Calculated properties

r2SCAN+rVV10 predicts that orthorhombic K2LiSrBr5 (space group #36) has an average volume per atom of 31.4 A^3/atom.
r2SCAN+rVV10 gives trigonal NaBiMgCl6 (space group #163) an average volume per atom of 25.6 A^3/atom.
r2SCAN+rVV10 predicts that La6SeCl8 (space group R-3) has an average volume per atom of 27.7 A^3/atom.
r2SCAN+rVV10 predicts that Sn5AsSe4 (space group I4/m) has an average volume per atom of 26.0 A^3/atom.
r2SCAN predicts that VMoN2 (space group P63/mmc) has an average volume per atom of 9.5 A^3/atom.
r2SCAN+rVV10 gives KYbBi (space group P4/nmm) an average volume per atom of 39.1 A^3/atom.
r2SCAN+rVV10 predicts that trigonal MgHgUI6 (space group #149) has an average volume per atom of 45.5 A^3/atom.
r2SCAN+U+rVV10 predicts that GaVI4 (space group P2/m) has an average volume per atom of 33.4 A^3/atom.
r2SCAN gives rhombohedral Ca6MgNi (space group #166) an average volume per atom of 36.8 A^3/atom.
r2SCAN predicts that orthorhombic KUSbO6 (space group #46) has an average volume per atom of 17.4 A^3/atom.
r2SCAN gives tetragonal ScAsS (space group #129) an average volume per atom of 18.2 A^3/atom.
r2SCAN+U gives orthorhombic Pu(PO4)F (space group #62) an average volume per atom of 13.5 A^3/atom.
r2SCAN predicts that tetragonal BaAuZn2Ge (space group #107) has an average volume per atom of 22.0 A^3/atom.
r2SCAN+rVV10 gives monoclinic C11H12O2S2 (space group #4) an average volume per atom of 9.8 A^3/atom.
r2SCAN predicts that orthorhombic Ca3Ni3Zn8 (space group #71) has an average volume per atom of 17.0 A^3/atom.
Experiment gives C10H6F4O4 (P21/c) a volume of 10.75 Å³/atom (296 K, diffraction). r2SCAN+rVV10 gives monoclinic C10H6F4O4 (space group #14) an average volume per atom of 9.8 A^3/atom.
r2SCAN+U gives monoclinic NaNpP2O7 (space group #5) an average volume per atom of 14.1 A^3/atom.
r2SCAN predicts that NbWMo3 (space group C2/m) has an average volume per atom of 16.1 A^3/atom.
r2SCAN+rVV10 gives triclinic C36H30Ge2O2 (space group #2) an average volume per atom of 10.4 A^3/atom.
r2SCAN gives Ba5In4Ga (space group P4/mmm) an average volume per atom of 38.4 A^3/atom.
r2SCAN+rVV10 predicts that monoclinic CsRb2KI4 (space group #10) has an average volume per atom of 49.4 A^3/atom.
r2SCAN gives CuAu2Zn6 (space group Immm) an average volume per atom of 15.8 A^3/atom.
r2SCAN gives orthorhombic YCoGa (space group #62) an average volume per atom of 18.2 A^3/atom.
r2SCAN+rVV10 predicts that La3Sb2Se (space group Immm) has an average volume per atom of 32.6 A^3/atom.
r2SCAN gives Bi2TiO5 (space group Cmcm) an average volume per atom of 15.8 A^3/atom.
r2SCAN gives cubic Zr6CuZn (space group #200) an average volume per atom of 20.3 A^3/atom.
r2SCAN gives orthorhombic SrLaIr2Ge4 (space group #38) an average volume per atom of 21.1 A^3/atom.
r2SCAN+U gives monoclinic Li5Mn3(PO4)4 (space group #6) an average volume per atom of 10.3 A^3/atom.
When KYbP2O7 (P21/c) is measured, the volume is 15.17 Å³/atom (298 K, diffraction). r2SCAN predicts that monoclinic KYbP2O7 (space group #14) has an average volume per atom of 15.2 A^3/atom.
r2SCAN predicts that rhombohedral ZrNbZn17 (space group #160) has an average volume per atom of 14.5 A^3/atom.
r2SCAN+rVV10 gives orthorhombic RbMnS2 (space group #70) an average volume per atom of 26.5 A^3/atom.
r2SCAN gives orthorhombic CuInZrTe2S (space group #63) an average volume per atom of 25.0 A^3/atom.